DFT results

* Ni7FeO8 [No. 225]: r2SCAN+U volume 9.3 Å^3/atom
* Li3SeCl [No. 160]: r2SCAN+rVV10 volume 19.2 Å^3/atom
* IrAs [No. 62]: r²SCAN volume 16.0 Å^3/atom
* NbMnGe [No. 62]: r²SCAN volume 15.1 Å^3/atom; vs measured: NbMnGe (P-62m): volume 14.94 Å³/atom (diffraction)
* PbP2O6 [No. 5]: r²SCAN volume 15.9 Å^3/atom; vs measured: PbP2O6 (P21/c): volume 13.91 Å³/atom (diffraction)
* PbSn4SiO4(PO4)2 [No. 4]: r2SCAN+rVV10 volume 14.9 Å^3/atom
* In4Te5 [No. 164]: r2SCAN+rVV10 volume 30.7 Å^3/atom
* AlNCl4 [No. 12]: rev-vdW-DF2 volume 24.0 Å^3/atom
* Li2BeSi [No. 160]: r²SCAN volume 13.9 Å^3/atom
* CsCl-type thallium bromide [No. 221]: r²SCAN volume 31.9 Å^3/atom; vs measured: volume 31.52 Å³/atom (diffraction)
* LaThN2Br [No. 107]: r2SCAN+rVV10 volume 22.3 Å^3/atom
* ThNiSi2 [Cmcm]: r²SCAN volume 17.3 Å^3/atom